We ran r²SCAN on cubic barium palladium germanide (BaPdGe) (P213, No. 198) and found that its magnetization M is 0.00 Bohr magnetons per atom.

We ran GGA-PBEsol on monoclinic Sb3SiZr2 (P21/m, No. 11) and found that its current spin polarization P (majority minus minority) is 0.0 % and its plasma frequency anisotropy ωp,max/ωp,mid is 1.1.

We ran r²SCAN on RhReAs2Te2 (P21) and found that its electronic contribution to the dielectric constant is 22.56.

When monoclinic ClO4Ta (C2, No. 5) is calculated with r2SCAN+rVV10, the V/N is 15.1 Å3/atom.

In experiments on AlSb (F-43m), the smallest direct gap is 2.22 eV. In experiments on AlSb (sphalerite, F-43m), the density is 4.218 g/cm³. When wurtzite aluminium antimonide is calculated with HSE, the computed Eg^dir is 1.60 eV, the theoretical density is 4.20 g/cm³ and the E_compound − E_competing phases is 7 meV/atom.

When cubic intermetallic Pd2FeSn (Fm-3m, No. 225) is calculated with r²SCAN, the spin polarisation P of the electric current is 66 %, the smallest principal plasma frequency is 6.19 eV, the ωp (maximum over directions) is 6.19 eV, the resistivity × mean free path (ρλ) is 10.4 10⁻¹⁶ Ω m², the product of bulk resistivity and mean free path along the most favourable axis is 10.4 10⁻¹⁶ Ω m² and the highest ρλ among the transport axes is 10.4 10⁻¹⁶ Ω m².

We ran HSE on orthorhombic lithium iron arsenide (Li4FeAs2) (Pma2, No. 28) and found that its V/N is 15.5 Å3/atom.

We ran HSE on SbSCl (Pnma) and found that its computed VBM–CBM gap is 2.32 eV.

We ran at 0 K, the Pockels tensor on monoclinic FK5Mo4O14 (C2/c, No. 15) and found that its maximum rij^S is 0.00 pm/V, its max. n³r^S/ε (ε parallel to the field) is 0.00 pm/V and its constant-strain EO figure of merit n³r in the most favorable direction is 0.0 pm/V.

When Pr2Os3B5 (C2) is calculated with r²SCAN, the electronic density of states at the Fermi level N(EF) is 0.384 per eV per atom.

When orthorhombic NaP3Si2 (Cmc21, No. 36) is calculated with HSE06, on the structure from r2SCAN+rVV10, of the electrons alone, at long wavelengths, the index of refraction calculated with HSE06 is 2.887 and the Δn (HSE06) is 0.182.

When monoclinic MoO3·H2O (P21, No. 4) is calculated with r2SCAN+D4, the computed VBM–CBM gap is 2.22 eV.

We ran r2SCAN+rVV10 on monoclinic AsCd4ClSe2 (Pm, No. 6) and found that its V/N is 28.6 Å3/atom.

When monoclinic lead gallium niobium oxide (Pb2GaNbO6) (Cm, No. 8) is calculated with r²SCAN, the V/N is 12.9 Å3/atom.

When AcSnBr (P4/nmm) is calculated with r2SCAN+rVV10, the V/N is 31.6 Å3/atom.

We ran r²SCAN on hexagonal intermetallic LiHg3 (P63/mmc, No. 194) and found that its theoretical density is 11.76 g/cm³, its cohesive energy per atom is 0.95 eV/atom and its electronic density of states at the Fermi level N(EF) is 0.27 per eV per atom.

When stibioclaudetite (AsO3Sb) (P21/c, No. 14) is calculated with HSE, the computed VBM–CBM gap is 4.50 eV.

We ran r²SCAN on tetragonal lithium scandium fluoride (LiSc2F7) (P4/mbm, No. 127) and found that its V/N is 13.4 Å3/atom.

When orthorhombic cesium gold oxide (CsAuO2) (Cmcm, No. 63) is calculated with r²SCAN, the computed Eg^dir is 2.25 eV.

When orthorhombic lithium barium germanide (LiBaGe2) (Pnma, No. 62) is calculated with r²SCAN, the root mean square Fermi velocity is 3.09 10⁵ m/s and the largest plasma frequency divided by the smallest is 2.77.

As measured, KAlO2 (Pbca) has a formation enthalpy of -1141 kJ/mol, or -2.956 eV/atom (298 K). When KAlO2 (I-42d) is calculated with r²SCAN, the ΔEf is -2.81 eV/atom.

When cubic intermetallic RaBa (Pm-3m, No. 221) is calculated with r2SCAN, from the Fermi surface, the average plasma frequency is 2.93 eV.

When orthorhombic mercury cadmium titanium oxide (HgCdTi2O6) (Pmn21, No. 31) is calculated with r2SCAN with independent particles and HSE06's gap, where absorption reaches 1 per μm (remark: 0.56 eV above the gap), the absorption onset (α = 1 μm⁻¹) is 3.67 eV.

We ran r²SCAN on hexagonal intermetallic Cu3Al (P63/mmc, No. 194) (species: O2) and found that its exothermicity of the O2 uptake reaction is 10.12 eV per molecule and its gravimetric O2 uptake in the first step is 1.5 %.

In experiments on CrO2Pd (R-3m), the ordered moment is 2.2 μB (delafossite, single crystal, for Cr, 2 K, single-crystal neutron diffraction). We ran r²SCAN on delafossite CrO2Pd and found that its largest atomic magnetic moment is 2.34 μB, its magnetization is 0.00 T, its abs((N_↑ − N_↓)/(N_↑ + N_↓)) at EF is 0.0 % and its magnetic energy difference ΔE = E_other − EFM (lowest-energy other order) is -38 meV per magnetic atom.

When BaThN2 (P63/mmc) is calculated with r²SCAN, the V/N is 19.6 Å3/atom.

When full-Heusler Co2MnSi is calculated with r²SCAN, the bulk modulus B0 is 238 GPa.

When Th2ReTcAl2 (C2/m) is calculated with r2SCAN+rVV10, the theoretical density is 11.25 g/cm³, the E_compound − E_competing phases is 42 meV/atom, the cohesive energy per atom is 6.14 eV/atom and the electronic density of states at the Fermi level N(EF) is 0.74 per eV per atom.

Experimentally, F2OSn2 (C2/m) has a density of 5.11 g/cm³ (single crystal, measured density). When monoclinic F2OSn2 (C2/m, No. 12) is calculated with r²SCAN, the theoretical density is 5.11 g/cm³, the E_compound − E_competing phases is 8 meV/atom and the cohesive energy per atom is 4.22 eV/atom.

When hexagonal yttrium platinum phosphide (YPtP) (P-6m2, No. 187) is calculated with HSE, the theoretical density is 9.25 g/cm³ and the E_compound − E_competing phases is -82 meV/atom.

When orthorhombic calcium metastannate (Imma, No. 74) is calculated with r²SCAN, the electronic contribution to the dielectric constant is 3.90, the lowest zone-centre optical mode frequency is 50 cm-1, the frequency of the highest optical mode at the Γ point (LO–TO splitting included) is 766 cm-1 and the lowest polar phonon frequency is 50 cm-1.

Experimentally, AuCd (Pmma) has a volume of 18.27 Å³/atom (diffraction). We ran r²SCAN on B19 AuCd and found that its V/N is 18.8 Å3/atom.